DFT results

Formula, Symmetry, System, Functional, Remark, Result, experimental value
AsBiCu2Mn2, "P4mm, no. 99", -, DFT (PBEsol), -, magnetic moment per atom 1.31 μB per atom, -
HfSSe, P21/m, "+1.6% uniaxial strain along [001], other dimensions held", r2SCAN+rVV10, -, calculated lowest direct bandgap 1.258 eV, -
W3Al, Immm, +3.6% uniaxial strain along [001], DFT (PBE), -, calculated VBM–CBM gap 0.00 eV, -
stannite-type Cu2MnSe4Sn, -, +1.8% shear deformation between [001] and [100], DFT (PBEsol), -, magnetic moment per atom 0.59 μB per atom, -
SiC, P3m1, -, DFT (r2SCAN), doubtful: it includes the strain energy of another functional's geometry, heat of formation 0.48 eV atom⁻¹, "SiC (β, cubic, F-43m): formation enthalpy -65.3 kJ/mol (298 K)"
Co, "I4/mmm, no. 139", -, DFT (PBE), -, electronic DOS in a window of about ±0.2 eV centered on the Fermi energy 1.244 states/eV per atom; Fermi-surface average of vF 3.614 10⁵ m/s; spin polarization near the Fermi level -76.85 %; largest single-site spin moment (m_max) 1.778 μ_B, "Co (phase not stated): ordered moment 1.71 μB (for Co, spin moment, 3d plus 4s, neutron diffraction)"
Si2Tc2Th, "I4/mmm, no. 139", under biaxial strain of -0.8% in the (001) plane, DFT (r2SCAN), -, minimum optical phonon frequency ω_min at the Γ point (imaginary modes negative) 79.55 cm-1, -
MnTe2Zn, "Pmmm, no. 47", under biaxial strain of +1.5% in the (010) plane, DFT (PBEsol), -, magnetic moment per atom 0.00 μB per atom, -
GeSe3Sn2, "P-3m1, no. 164", under biaxial strain of -3% in the (10-10) plane, PET-OMAD-S (machine-learned potential), -, E_strain 9.837 meV per atom; average of the two in-plane principal stresses (tension taken as positive) -2.079 GPa, -
MoSSe, "P3m1, no. 156", under biaxial strain of +0.5% in the (0001) plane, PBE+D3(BJ), -, E_strain 0.605 meV per atom; average of the two in-plane principal stresses (tension taken as positive) 1.233 GPa, -
HfNbO8Ti2, "Cm, no. 8", -, DFT (PBEsol), -, d_min(Hf–first shell) 1.979 Å; maximum first-shell Hf–neighbour separation r_max 2.247 Å, -
FeIn2O6Ti, "P-6m2, no. 187", -, DFT-LDA, -, volume per atom 11.2 Å³/atom, -
Rh, -, -, PET-OMat-S (machine-learned potential), -, compression modulus 244 GPa, bulk modulus 269 GPa
fluorite-type AuIn2, -, -, DFT-LDA, doubtful, volumetric mass density 10.45 g/cc, density 10.3 g/cm³
N3NbTa5, "Cm, no. 8", under biaxial strain of -2% in the (001) plane, DFT (r2SCAN), -, maximum first-shell N–neighbour separation r_max 2.160 Å; ε⊥ (normal to the (001) plane) 1.800 %, -
FeO3Pb, "Pm-3m, no. 221", -, BLYP, -, magnetic moment per atom 0.69 μB per atom, -
Hf2N7Zr5, "R-3m, no. 166", under biaxial strain of -1.5% in the (0001) plane, SevenNet-0 (machine-learned potential), -, volume per atom 12.0 Å³/atom, -
NaLiAs2F12, R-3m, -, HSE06@PBE, -, calculated lowest direct bandgap 7.257 eV, -
Mn3NZn, "Pm-3m, no. 221", under biaxial strain of -2% in the (001) plane, DFT (PBE), -, electronic DOS in a window of about ±0.2 eV centered on the Fermi energy 0.772 states/eV per atom; spin polarization near the Fermi level -16.13 %; largest single-site spin moment (m_max) 1.385 μ_B, "unstrained Mn3NZn (cubic, Pm-3m): ordered moment 0.617 μB (for Mn, 4.2 K, Mn I site)"
S2Se2TiZr, "P3m1, no. 156", -, PBE+D3(BJ)-ATM, -, volume per atom 21.5 Å³/atom, -
NiAs-type MoN, -, [0001] axis strained uniaxially by +1.2%, DFT (PBE), -, mean transverse strain ε_trans -0.342 %, -
CdSSeZn, "Pmm2, no. 25", under biaxial strain of -3% in the (001) plane, GW (G0W0 from PBE), -, calculated VBM–CBM gap 1.58 eV, "Cd0.5Zn0.5S0.5Se0.5 (wurtzite, P63mc): band gap 2.45 eV (film, 300 K, optical transmission)"
GeNa2O3, "Cmc21, no. 36", under biaxial strain of +3% in the (001) plane, DFT (PBEsol), -, calculated lowest direct bandgap 3.202 eV, -
BeLiP, "P4/nmm, no. 129", under biaxial strain of +1% in the (001) plane, DFT (PBE), -, volume per atom 13.2 Å³/atom, unstrained BeLiP (P4/nmm): volume 13.15 Å³/atom (diffraction)